DFT results

| Crystal | Space group | experimental value | Theory | Result |
|---|---|---|---|---|
| PtSCl | #12 | - | r2SCAN+D4 | ΔEf -0.51 eV atom⁻¹ |
| Ni₂Co₂Hf₃Si₄ | #44 | - | r2SCAN | total magnetic moment per atom 0.00 μB per atom |
| La₂SiCl₂ | #164 | - | r2SCAN | mass density 4.10 g/cm³; decomposition energy ΔEd (compound minus competing phases) 8 meV/atom; energy of cohesion 4.91 eV atom⁻¹ |
| Eu₃O₃Br₂ | #166 | - | PBE | total magnetic moment per atom 2.38 μB per atom |
| MnCuSbO₆ | #12 | - | r2SCAN | ΔEf -1.39 eV atom⁻¹ |
| α-caesium chromium triiodide | - | CsCrI3 (β, Pbcn): ordered moment 3.16 μB (for Cr, 1.2 K, neutron diffraction) | PBE | largest atomic magnetic moment 3.68 μB; magnetization 0.23 T; magnitude of the spin polarization at the Fermi level 100 %; E(lowest non-FM order) − E(FM) 9 meV per magnetic atom |
| ZrBa₂S₄ | #139 | - | r2SCAN | bulk elastic modulus 60 GPa |
| PdF₄ (palladium(IV) fluoride) | #109 | - | r2SCAN+rVV10 | mass density 4.96 g/cm³; energy of cohesion 2.99 eV atom⁻¹ |
| K₂NiPO₅H | #11 | - | r2SCAN | ΔEf -1.96 eV atom⁻¹ |
| MgLi₅Ge₂ | #59 | - | PBE | total magnetic moment per atom 0.00 μB per atom |
| Ca₃Na₂Sb₄ | #14 | - | PBEsol | volume 28.5 Å3/atom |
| Fe₂SrSe₄ | #82 | - | r2SCAN | ΔEf -0.89 eV atom⁻¹ |
| CrTiO4 | Cmmm | - | r2SCAN+rVV10 | ΔEf -2.76 eV atom⁻¹ |
| Al₂MgGeO₆ | #146 | - | r2SCAN | mass density 4.56 g/cm³; energy of cohesion 5.77 eV atom⁻¹ |
| WInO₄ | #2 | - | HSE06 | calculated direct band gap 1.70 eV |
| Tl2ZnSiTe4 | I-42m | - | r2SCAN | ΔEf -0.36 eV atom⁻¹ |
| GdO3H4Cl | P21/m | - | a learned potential, which relaxed it where DFT didn't | volume V from ML-potential-only geometry optimization 10.88 Å3/atom; formation energy after relaxation with a machine-learned potential only -1.902 eV atom⁻¹; ML-predicted energy above hull at the ML-relaxed geometry 28 meV/atom |
| TiAl₂MgO₆ | #146 | - | r2SCAN | shear modulus G 124.7 GPa; modulus of elasticity 315 GPa |
| HgNaRbCl₄ | #4 | - | r2SCAN+rVV10 | ΔEf -1.60 eV atom⁻¹ |
| Ca(BH₄)₂ (calcium tetrahydroborate) | #5 | - | r2SCAN | calculated band-gap energy 5.49 eV |
| RuMoB | #189 | - | r2SCAN | calculated band-gap energy 0.00 eV |
| elpasolite Rb2NaAlF6 | Fm-3m | - | GW (G0W0@r2SCAN) | calculated band-gap energy 12.18 eV |
| Ni₂ZnO₄ spinel | - | - | r2SCAN | largest atomic magnetic moment 0.96 μB; magnetization 0.34 T; magnitude of the spin polarization at the Fermi level 100 %; E(lowest non-FM order) − E(FM) 6 meV per magnetic atom |
| Li2BeSiS4 | I-4 | - | HSE06 | ΔEf -1.19 eV atom⁻¹ |
| Be₁₅Ni₂Ti₂ | #166 | - | r2SCAN | ΔEf -0.26 eV atom⁻¹ |
| NaGaH4 | Cmcm | - | PBE | calculated band-gap energy 4.69 eV |
| Ni₄ScB₂ | #141 | - | r2SCAN | discrepancy between the Ni d states below the Fermi level and those of Pd 0.30 eV |
| Fe₇Nb₄Ge₆ | #229 | - | PBEsol | total magnetic moment per atom 0.15 μB per atom |
| FeGd₂La | #62 | - | PBE | mass density 7.70 g/cm³; decomposition energy ΔEd (compound minus competing phases) 35 meV/atom; energy of cohesion 4.12 eV atom⁻¹; density of states at the Fermi level 1.14 per eV per atom |
| HgSe (mercury(II) selenide) | #205 | HgSe (F-43m): volume 27.98 Å³/atom (diffraction) | PBE | volume 27.8 Å3/atom |
| Ag₂O (argentous oxide) | #152 | Ag2O (Pn-3m): formation enthalpy -31.1 kJ/mol (298.15 K) | PBE | ΔEf 0.01 eV atom⁻¹ |
| CaAs | P-62m | - | r2SCAN | calculated band-gap energy 0.10 eV |